Simulation summary

Crystal & Space group & System & experiment & Functional & Remark & Result \\
\hline
Al$_4$InCuO$_8$ & F$\bar{4}$3m, no. 216 & neutral Al-on-In antisite, 56-atom simulation cell, with respect to the elemental phases & - & r2SCAN+rVV10 & - & formation energy E$_f$ -3.54 eV \\
AlCuGe(110) slab & F$\bar{4}$3m, no. 216 & slab thickness = 10.1 Å & - & LDA & - & work function φ 4.79 eV \\
SnZr$_2$ & Pnma, no. 62 & - & - & PBEsol & - & atomic volume 21.6 Å³/atom \\
AlHg$_2$AgTe$_4$ & I$\bar{4}$2m, no. 121 & Pb on the Ag site, substitution level 1/4 & - & MACE-MPA-0+D3(BJ) (machine-learned potential) & - & energy of substitution 0.76 eV \\
Pt$_2$SSe$_3$ & - & neutral vacant Se site (site 6 of 6) in a sheet, 36-atom simulation cell & - & HSE06 & - & theoretical width of the largest electronic gap close to E$_F$ 0.993 eV; theoretical energy gap between occupied and unoccupied states 0.993 eV \\
Ta$_3$B$_2$ & P4/mbm, no. 127 & Nb on the Ta site (12-fold site), substitution level 1/24 & - & HSE06 & - & energy of substitution 0.02 eV \\
Nb$_2$FeO$_6$ & C2/m, no. 12 & - & - & SevenNet-0 (machine-learned potential) & - & bulk modulus B 112 GPa \\
ZrHf$_3$S$_5$Te$_3$ & P3m1, no. 156 & neutral Te-on-S antisite (site 1 of 5), 48-atom simulation cell & - & rVV10 & - & DOS within ~0.4 eV of E$_F$ 0.255 states/eV per atom \\
Pt$_2$Se$_3$ & C2/m, no. 12 & neutral vacant Se site (site 2 of 3), 30-atom simulation cell & - & rev-vdW-DF2 & - & DOS within ~0.4 eV of E$_F$ 0.383 states/eV per atom \\
Y2ScN3 & Immm & (010) surface, 7.1 Å film & - & HSE06 & - & ionization potential (IP) 3.71 eV \\
AlInSeS & Pnma, no. 62 & - & - & LAK & doubtful: it includes the strain energy of another functional's geometry & energy of mixing ΔE$_{mix}$ (reference states: InAlS$_2$ and InAlSe$_2$, both in space group Pnma) -9.635 meV atom⁻¹ \\
FeZn$_5$Mg$_2$Se$_4$Te$_4$ & Cm, no. 8 & short dopant–dopant distance & - & HSE12 & doubtful: it includes the strain energy of another functional's geometry & defect–defect interaction energy (negative if attractive) -0.132 eV \\
GaAg$_2$Y$_8$ & - & (100)-oriented slab, ca. 8 Å thick, in the ordered crystal's own setting, outermost Ag sites occupied by Cu & - & PBEsol & - & average nearest-neighbor distance 2.818 Å; thickness t measured between outermost atomic centres 6.182 Å; substituent–host NN distance in the slab 2.600 Å \\
GaPt$_2$Si & P2$_1$/m, no. 11 & neutral vacant Si site, 32-atom simulation cell, with respect to the elemental phases & - & rev-vdW-DF2 & doubtful: it includes the strain energy of another functional's geometry & formation energy E$_f$ 2.43 eV \\
wurtzite BN & - & - & BN (hexagonal, P63/mmc): band gap = 5.9 eV (direct) & HSEsol & - & theoretical width of the largest electronic gap close to E$_F$ 6.354 eV; theoretical energy gap between occupied and unoccupied states 6.354 eV \\
CsCl-type InRh & - & Si on the In site, doped with 12.5% silicon & - & HSE06 & - & DOS within ~0.4 eV of E$_F$ 0.473 states/eV per atom \\
melilite-type MgBa$_2$Ge$_2$O$_7$ & - & Sn on the Ge site, substitution level 1/4 & - & HSE06 & - & theoretical width of the largest electronic gap close to E$_F$ 4.986 eV; theoretical energy gap between occupied and unoccupied states 4.986 eV \\
CuNiCo(100) slab & P4/nmm, no. 129 & slab thickness = 6.2 Å & - & rev-vdW-DF2 & doubtful: it includes the strain energy of another functional's geometry & E$_{surf}$ 2.39 J/m^2 \\
Sc3SnO & C2/m & Bi substituting for Sn, 1 in 6 & - & PBEsol & - & lattice parameter a 8.668 Å; lattice parameter b 8.685 Å; c 4.561 Å; average distance from the dopant site to its 12 nearest neighbors 3.156 Å; change in average atomic volume 0.881 % \\
CuO & P4$_2$/mmc, no. 131 & Pb on the Cu site, doped with 12.5% lead & - & r2SCAN & - & DOS within ~0.4 eV of E$_F$ 0.511 states/eV per atom \\
ZrS$_2$(100) slab & P2$_1$/m, no. 11 & slab thickness = 4.8 Å & bulk ZrS2 (1T octahedral layered, P-3m1): band gap = 1.68 eV & HISS & - & theoretical bandgap energy 2.16 eV \\
CaMgP & I4/mmm & - & - & LDA & - & elastic constant C$_{44}$ 44.66 GPa; Poisson's ratio (Voigt–Reuss–Hill average) 0.191; aggregate compressional wave velocity V$_P$ 7.015 km s⁻¹; shear sound speed (polycrystalline) 4.337 km s⁻¹; Θ$_D$ (elastic) 525.1 K \\
Zn$_3$Hg$_2$Se$_4$Te(010) slab & R3m, no. 160 & slab thickness = 6.3 Å & - & HSE06 & - & average nearest-neighbor distance 2.499 Å; film thickness measured between the outermost atomic centers 4.763 Å; separation of the closest pair of atoms 2.400 Å \\
Zn$_2$Cu$_9$Au$_3$Ba$_6$As$_{10}$ & P2, no. 3 & two solute atoms far from each other & - & HSE06 & - & DOS within ~0.4 eV of E$_F$ 0.195 states/eV per atom \\